{"formula": "wurtzite ZnSe", "sg": "P63mc", "case": "-0.5% uniaxial strain along [11-20]", "xc": "PBEsol+U", "cell volume per atom [Å^3/atom]": 22.5, "measured": "unstrained ZnSe (P63mc): volume = 22.39 Å³/atom (diffraction)"}
{"formula": "Na4Au2PBi", "sg": "Amm2", "xc": "HISS", "remark": "doubtful", "electron band mass [m0]": 0.15}
{"formula": "MoTiSiC3", "sg": "P3m1", "xc": "r2SCAN", "crystallographic density D_x [g/cm^3]": 4.762, "avg. NN distance r_NN [angstrom]": 1.951, "a [angstrom]": 3.178, "lattice constant c [angstrom]": 8.289, "⟨d_NN⟩ (Mo site, 4-fold coordination) [angstrom]": 2.029}
{"formula": "Sc2Ru2Al", "sg": "Immm", "xc": "PBEsol+DMFT", "largest local d moment surviving at long times in the paramagnet [μ_B]": 0.087, "maximum instantaneous local moment of a d shell [μ_B]": 1.457, "mass enhancement factor": 1.110}
{"formula": "In3GaNAs3", "sg": "Cm", "xc": "PET-OMAD-S (machine-learned potential)", "remark": "doubtful: the cell and its end members may not have kept one structure", "mixing energy relative to Ga4NAs3 and In4NAs3 in the Cm structure [meV/atom]": 68.61}
{"formula": "VIr5", "sg": "P4/mmm", "case": "on the lattice of VPt5", "xc": "HSE06", "computed VBM–CBM gap [eV]": 0.00}
{"formula": "ordered Ta0.75Nb0.25N", "sg": "P-6m2", "xc": "PBEsol+DMFT", "largest local d moment surviving at long times in the paramagnet [μ_B]": 0.050, "maximum instantaneous local moment of a d shell [μ_B]": 1.573, "mass enhancement factor": 1.025}
{"formula": "Sn4S2Se5Te", "sg": "P3m1", "xc": "r2SCAN", "density of states within about 0.4 eV of the Fermi energy [states/eV per atom]": 0.147}